Simulation summary

compound; symmetry; case; theory; remark; result; measured
SnHgS2; P-3m1; -; DFT-PBEsol; -; average volume per atom 25.1 Å³/atom; -
orthorhombic CaCuIn2; Cmcm; -; DFT-r2SCAN; -; average volume per atom 22.1 Å³/atom; volume = 22.09 Å³/atom (diffraction)
orthorhombic KTlInNbTe4; I222; -; DFT-PBEsol; without LO-TO splitting; ω_max(Γ) 265 cm⁻¹; -
hexagonal Fe5Co; P-62m; -; DFT-HSE06; -; "electronic density of states near the Fermi level (within about 0.4 eV) 0.813 states/eV per atom; highest Γ-point phonon frequency of the simulation cell 326.8 cm⁻¹"; -
monoclinic Ta2VCo2Ni; C2/m; -; DFT-HSE06; -; ΘD (elastic) 460.3 K; -
rhombohedral Ti4Rh; R-3m; -; MACE-MPA-0 (machine-learned potential); -; average volume per atom 16.0 Å³/atom; -
rhombohedral Li2SnBr6; R-3; P = 4 GPa; r²SCAN+D3(BJ); -; calculated VBM–CBM gap 2.40 eV; -
MgAgAs-type LuNiSb; -; -; DFT-PBEsol; -; average volume per atom 19.7 Å³/atom; volume = 20.04 Å³/atom (diffraction)
tetragonal Sc2HfInC; P4/mmm; -; HISS+SOC; -; "electronic density of states near the Fermi level (within about 0.2 eV) 0.318 states/eV per atom; VRH shear modulus G 106.1 GPa; modulus of elasticity (Hill average) 248.8 GPa; elastic stiffness c11 262.5 GPa; elastic stiffness c12 47.62 GPa; elastic stiffness c13 50.79 GPa"; -
tetragonal Pd2B; I4/mcm; -; DFT-PBEsol; -; average volume per atom 11.5 Å³/atom; Pd2B (Pnnm): volume = 12.47 Å³/atom (diffraction)
trigonal Ti2Ru3Sn; P-3m1; -; DFT-HSE06; -; average volume per atom 14.8 Å³/atom; -
MgCd3SeTe3; P3m1; -; DFT-PBEsol; -; ΘD (elastic) 164.9 K; -
L10 MnPd; P4/mmm; -; OFR2; "not the ground state; doubtful"; mean Fermi velocity ⟨vF⟩ 6.485 10⁵ m/s; -
Rb2LiGaF6; Fm-3m; -; DFT-r2SCAN; without LO-TO splitting; ω_max(Γ) 508 cm⁻¹; -
trigonal In4Al2P3Sb3; P3m1; -; MACE-MPA-0 (machine-learned potential); without LO-TO splitting; ω_max(Γ) 399 cm⁻¹; -
rhombohedral Sr2CuO2Cl; R-3m; -; DFT-HSE06; -; calculated min. direct gap 4.223 eV; -